First-principles data

compound; space group; theory; atomic volume [A^3/atom]; expt.
MgHf3N4; Pm-3m, #221; DFT-r2SCAN; 11.3; -
Ca2Mg(CO3)3; Cc, #9; DFT-r2SCAN; 11.5; -
WC-type ZrS; P-6m2, #187; DFT-r2SCAN; 17.9; ZrS (P4/nmm): volume 19.88 Å³/atom (diffraction)
Sr4Ta2O9; P-3c1, #165; DFT-HSE06; 15.3; -
La4Ni2ZrTiO12; P-1, #2; r²SCAN+U; 12.7; -
gamma-GeTe; Pnma; r²SCAN+rVV10; 26.8; GeTe (Fm-3m): volume 27.16 Å³/atom (diffraction)
LaThAs2; R-3m; r²SCAN+rVV10; 28.1; -
LaTiO2N; Ima2, #46; DFT-r2SCAN; 12.5; -
half-Heusler LiInSi; -; DFT-r2SCAN; 20.2; -
α-GeSe; -; HSEsol; 22.5; volume 22.91 Å³/atom (diffraction)
CaPt2Al2; I4/mmm, #139; DFT-r2SCAN; 18.7; -
Co3IrGe3Sb6Te3; R-3, #148; DFT-r2SCAN; 22.6; -
AgAlSi2As4; I-4, #82; DFT-r2SCAN; 22.2; -
TiNiSi; F-43m, #216; DFT-r2SCAN; 14.2; TiNiSi (Pnma): volume 13.19 Å³/atom (diffraction)
NbWONI4; P1, #1; r²SCAN+D4; 27.3; -
WMo3Se2S6; P3m1, #156; HSE06+D3; 17.2; -
K2Na2Sn2Sb2IBr; R3m, #160; HSE06+D3; 31.9; -
HfSi2O3N2; Pbam; DFT-r2SCAN; 11.9; -
Cr3CoBe3B2; P-62m, #189; DFT-PBEsol; 8.5; -
CoNiSi4; I41/amd, #141; DFT-r2SCAN; 12.6; -
WSi2N4; P63/mmc; DFT-r2SCAN; 10.5; -
RbRh2As2; I4/mmm, #139; DFT-r2SCAN; 22.6; -
KCuCrO4F; Pna21, #33; DFT-r2SCAN; 14.8; -
GaPHI; P3m1, #156; r²SCAN+rVV10; 22.8; -